Computed values

crystal; symmetry; case; method; remark; calculated band gap [eV]; measured
La4Pd4Zn3Sn; Pm; -; HSE06; -; 0.00; -
Co2Al3 intermetallic; P-3m1; -; TPSS; -; 0.00; -
Ba2Mg6Si3 (barium magnesium silicide); P-62m; -; HSE06; -; 0.00; -
Cu2ZnSnSe4 (copper zinc tin selenide); Fmm2; -; HSE12; -; 0.98; Cu2ZnSnSe4 (I-4): band gap = 1.0 eV
La2CoRhO6 (lanthanum cobalt rhodium oxide); R-3; (11-20) slab, 11.2 Å thin film; HSE06; -; 1.64; -
PtNi2Ga intermetallic; I-4m2; (100) slab, 7.5 Å thin film; HISS; -; 0.00; -
HfWTi2O8; Cmmm; -; HISS; doubtful; 0.24; -
Al2SiGeO6; P31m; -; r²SCAN; -; 5.18; -
Sr3Pt4Ge2 (strontium platinum germanide); C2/m; (110) slab, 7.9 Å thin film; r2SCAN+D3(BJ); -; 0.00; -
MoGeSi; P4/mmm; -; HSE06; -; 0.00; -
In5N2AsSb2; Cm; (010) slab, 8.0 Å thin film; PBEsol; -; 0.53; -
hexagonal BaBr2; P-62m; -; evGW0@r2SCAN; -; 6.07; -